Calculated properties

CoNi4Pd5 (P-6m2, #187)
functional: DFT-PBE
remark: doubtful: the run may have ended in a false, metastable or unconverged electronic or spin state
magnetic moment: 0.2 μB per atom

alpha-Cl9Cs3Sb2 (P321, #150), at 8 GPa
functional: DFT-PBEsol
a: 6.842 Å
unit-cell parameter c: 8.564 Å
density ρ: 4.597 g/cc
avg. NN distance r_NN: 2.703 Å
minimum first-shell coordination distance d_min of Cl: 2.460 Å
first-shell Cl bond distance (max.): 2.627 Å
lab value: Cl9Cs3Sb2 (P321) at ambient pressure: a = 7.633, c = 9.345 Å (diffraction)

Al2AsIn2P3 (Pm, #6)
functional: DFT-PBEsol
volume per atom: 23 Å^3/atom

WVSi4 (I41/amd)
functional: MACE-MPA-0 (machine-learned potential)
frequency of the lowest Γ-point optical mode (negative values denote imaginary frequencies): 121.6 1/cm